Calculated properties

1. CaTi2SnO6 (space group Amm2): r2SCAN total magnetic moment per atom 0.00 μ_B/atom
2. Li16CuFe8B7O32 (space group C2): HSE06 V/N 9.6 Å^3/atom
3. HfZr4N (space group C2/c), H in an interstitial position: r2SCAN binding energy for single-H insertion 0.86 eV, partial atomic volume of a single added H atom 3.0 Å^3, net cell magnetic moment change ΔM for one added H atom 0.00 μ_B
4. ordered AgIn0.5Ga0.5TeSe (space group C2): HSE06 computed minimum direct band gap 1.12 eV, computed band gap in the presence of spin-orbit coupling 0.93 eV
5. ximengite (BiPO4): r2SCAN degree of elongation of the equilibrium particle shape 1.16, ECS flatness 1, surface area fraction of the dominant form on the equilibrium crystal shape 51 %, surface energy weighted by Wulff facet area fractions 0.59 J m⁻², E_f of a 5 nm nanoparticle -2.005 eV per atom, sphericity (Wulff construction) 0.915
6. Pd5GaAl2 (space group Cmmm): r2SCAN mean formation energy of a set of vacancies 0.88 eV
7. PN5S3F2 (space group R3m), (10-10) surface: r2SCAN+rVV10 E_surf 0.12 J m⁻²
8. Sc2BiSe (space group R-3m), (10-14) facet: r2SCAN adsorption energy of intact NH3 (r²SCAN) -1.04 eV
9. Ca3HfSi2O9 (space group P21/c): r2SCAN bulk modulus B0 115 GPa
10. ScZr2Sb (space group P4_2/mmc), (2 1 1) facet: PBEsol E_vac − EF 3.45 eV
11. CsNaSn (space group P-3m1): rev-vdW-DF2 barrier height for layer gliding 0.25 meV/Å², energy barrier for interlayer sliding at the more resistant gap if two exist 0.25 meV/Å²
12. SrZrN2 (space group R-3m): r2SCANh computed minimum direct band gap 1.72 eV, computed band gap in the presence of spin-orbit coupling 1.16 eV, density 5.92 g cm⁻³, energy above the convex hull of competing phases -88 meV atom⁻¹
13. TaPdTe5 (space group Cmcm): r2SCAN+rVV10 density 7.81 g cm⁻³, energy above the convex hull of competing phases -11 meV atom⁻¹, atomisation energy per atom 3.98 eV per atom, DOS at the Fermi level 0.24 per eV per atom
14. stannite Cu2CdSnS4 (space group I-42m), (0 0 1) facet: RPBE (remark: relaxed again to a volume 9% larger than its try's) energy of adsorption of OH (GGA-RPBE) 1.47 eV, energy of adsorption of OOH (GGA-RPBE) 4.48 eV, DFT-RPBE adsorption energy of OH relative to that of OOH -3.011 eV
15. ZrTi6Sn4 (space group R-3m), (02-21) surface: the study of adsorption in HSE06+D4 (starting from r2SCAN's structures) ΔE_ads of H (HSE06-D4) -1.42 eV
16. VMo4Si3 (space group I4/mcm): r2SCAN density 7.76 g cm⁻³, energy above the convex hull of competing phases -25 meV atom⁻¹, atomisation energy per atom 5.63 eV per atom, DOS at the Fermi level 0.54 per eV per atom
17. HfCuGa (space group P6_3/mmc): r2SCAN shear modulus μ 81 GPa, modulus of elasticity in tension 203 GPa
18. BaRh2Ge4S6 (space group Pbca): HSEsol computed minimum direct band gap 2.15 eV, computed band gap in the presence of spin-orbit coupling 2.15 eV, density 5.49 g cm⁻³, energy above the convex hull of competing phases 9 meV atom⁻¹; vs experiment: BaRh2Ge4S6 (orthorhombic): density 5.36 g/cm³ (calculated from X-ray cell)
19. PdH6C4O4 (space group P2_1/m): r2SCAN+rVV10 V/N 10.8 Å^3/atom; vs experiment: volume 11.56 Å³/atom (293 K, diffraction)
20. Cu2ZnTiSe4 (space group Pmn21): r2SCAN enthalpy of formation -0.71 eV per atom
21. GeNbSe (space group P4/nmm), (0 0 1) facet: r2SCAN E_surf 0.06 J m⁻²
22. W3Al2Si4 (space group C2), (0 0 1) facet: the study of adsorption in HSE06 (starting from r2SCAN's structures) E_ads(O) from HSE06 -1.233 eV
23. ReB2-type MnB2 (space group P63/mmc), (10-11) surface: r2SCAN E_vac − EF 4.53 eV; vs experiment: MnB2 (P6/mmm): work function 4.14 eV (thermionic constant term, thermionic emission)
24. Cu16Zn8Sn7SiS32 (space group Cm): r2SCANh V/N 19.6 Å^3/atom
25. TaZn7Ge8As12P4 (space group P1): r2SCAN shear modulus μ 40 GPa, modulus of elasticity in tension 100 GPa
26. Zr3O (space group R32): LDA bulk modulus B0 152 GPa
27. Th5GeS4 (space group Immm): r2SCAN density 9.25 g cm⁻³, energy above the convex hull of competing phases 6 meV atom⁻¹, atomisation energy per atom 6.36 eV per atom, DOS at the Fermi level 0.58 per eV per atom
28. Cd7P10 (space group Fdd2): r2SCAN+rVV10 density 4.97 g cm⁻³, energy above the convex hull of competing phases 7 meV atom⁻¹, atomisation energy per atom 2.79 eV per atom
29. AcN2 (space group C2/c): r2SCAN total magnetic moment per atom 0.00 μ_B/atom
30. Ti11ReB24 (space group R-3m): r2SCAN V/N 8.5 Å^3/atom
31. ordered Mg0.5Zn0.5O (space group Pna2_1): r2SCAN+rVV10 shear modulus μ 45 GPa, modulus of elasticity in tension 121 GPa
32. MnFe4Ga (space group P3m1), (10-11) surface: r2SCAN E_surf 2.06 J m⁻²